Pt<sub>4</sub>InP in P4/mmm, tetragonal, neutral P-on-In antisite, vs. pure elements, 24 atoms/cell | LAK (remark: doubtful: it includes the strain energy of another functional's geometry) | energy of formation 1.3 eV
Ba<sub>2</sub>Pt<sub>6</sub>SiAs in R-3m, rhombohedral | rev-vdW-DF2 | near-Fermi-level density of states (DOS, window half-width ≈ 0.2 eV) 0.404 states/eV per atom
YWN<sub>3</sub> (010) in Ama2, orthorhombic, 21.7 Å thin film | HSE06 | ionization energy 5.4 eV
Mg<sub>4</sub>AuZn<sub>3</sub> (10-10) in R-3m, rhombohedral, 5.3 Å thin film | BEEF-vdW | vacuum work function 3.9 eV
SrPdP in I41md, O substituting for P, 1 in 10 | GGA-PBEsol | near-Fermi-level density of states (DOS, window half-width ≈ 0.4 eV) 0.418 states/eV per atom
AlB<sub>2</sub>P<sub>2</sub>As (100) in C2, monoclinic, 5.1 Å thin film | r²SCAN | surface energy γ 1.3 J/m²
Au<sub>6</sub>Ag<sub>5</sub>In, (001) slab, thickness ≈ 12 Å, indexed as {110} in the underlying tetragonal cell | LDA (VWN) | computed E<sub>g</sub> 0.0 eV
Mg<sub>2</sub>Ru<sub>2</sub>Sn in P4/mbm, tetragonal | r²SCAN | near-Fermi-level density of states (DOS, window half-width ≈ 0.2 eV) 0.834 states/eV per atom
Hf10MoGe5 in Pm, middle pair | r²SCAN+SOC | near-Fermi-level density of states (DOS, window half-width ≈ 0.4 eV) 0.627 states/eV per atom
LaCuGa in P31m, Pd substituting for Cu (next to 3 Ga and 6 La), 1 in 18 | r²SCAN | a-axis length 7.214 Å | lattice constant c 4.169 Å | mean dopant–neighbour distance over the 9 closest atoms 2.965 Å | atomic volume change ΔΩ/Ω<sub>0</sub> 0.473 %
Tl<sub>2</sub>MnSnCl<sub>6</sub> (11-20) in R-3, rhombohedral, 11.1 Å thin film | LDA (remark: not the ground state) | electron affinity 4.0 eV
beta-BiTaO<sub>4</sub>, Ni-for-Bi substitution (site 2 of 2), dopant: Ni, 25% | HISS | computed largest eigenvalue gap in the neighborhood of the Fermi level 2.902 eV | computed highest occupied to lowest unoccupied eigenvalue gap 2.902 eV | net μ<sub>spin</sub> per cell 1 μB | highest spin moment of any atom 0.943 μB; vs observed: undoped BiTaO4 (P-1): band gap 3.06 eV (powder, UV-vis diffuse reflectance)
TiCu<sub>3</sub>S<sub>4</sub> in P-43m, cubic, neutral H interstitial, 32 atoms per supercell | r²SCAN | near-Fermi-level density of states (DOS, window half-width ≈ 0.4 eV) 0.601 states/eV per atom
K<sub>2</sub>FeO<sub>6</sub>I in Fm-3m, cubic, neutral O-site vacancy, 40 atoms per supercell | r²SCAN+rVV10 (remark: not the ground state) | net μ<sub>spin</sub> per cell 20 μB | highest spin moment of any atom 4.024 μB
Hf<sub>2</sub>VC<sub>3</sub> in P-3m1, trigonal | GGA-PBEsol | near-Fermi-level density of states (DOS, window half-width ≈ 0.2 eV) 0.389 states/eV per atom | G<sub>Hill</sub> 194.7 GPa | VRH-averaged elastic modulus E 471.1 GPa | C11 518.6 GPa | C12 137.6 GPa | C13 153.9 GPa
AlB2-type MoB<sub>2</sub> | PBEsol+DMFT | largest local d moment surviving at long times in the paramagnet 0.158 μB | highest instantaneous on-site magnetic moment of the d electrons 1.745 μB
Th3P4-type La<sub>3</sub>S<sub>4</sub>, Br-for-S substitution, sublattice concentration 1/16 | r²SCAN (remark: doubtful: the average over energy may be far from the value at the Fermi level itself, and can even change the other way) | near-Fermi-level density of states (DOS, window half-width ≈ 0.4 eV) 0.669 states/eV per atom
ordered Ge<sub>0.125</sub>Si<sub>0.875</sub> in C2/m, monoclinic, Sb-for-Ge substitution, sublattice concentration 1/6 | HSE06 (remark: doubtful: the cell isn't fully relaxed) | computed largest eigenvalue gap in the neighborhood of the Fermi level 0.933 eV | computed highest occupied to lowest unoccupied eigenvalue gap 0.000 eV
CsRb2MgBr5 in Immm | r²SCAN | computed E<sub>g</sub> 4.5 eV
ordered In<sub>0.6</sub>Ga<sub>0.4</sub>As<sub>0.8</sub>Sb<sub>0.2</sub> in Cm, monoclinic, neutral As-site vacancy (site 3 of 4), vs. pure elements, 30 atoms/cell | SevenNet-l3i5 (machine-learned potential) | energy of formation 1.9 eV
Hf2Se3Te in P2/m | r²SCAN+D3(BJ) | a-axis length 6.579 Å | cell length b 3.796 Å | lattice constant c 12.88 Å
Ta<sub>2</sub>Ru (101) in P4/mmm, tetragonal, 12.1 Å thin film | r²SCAN+SOC | vacuum work function 4.2 eV
Pt<sub>3</sub>Al in P4/mbm, tetragonal, Cu-for-Pt substitution (site 2 of 3), sublattice concentration 1/24 | r²SCAN+SOC | near-Fermi-level density of states (DOS, window half-width ≈ 0.4 eV) 0.478 states/eV per atom
La2PdAs in Cmcm | HSEsol | computed E<sub>g</sub> 0.0 eV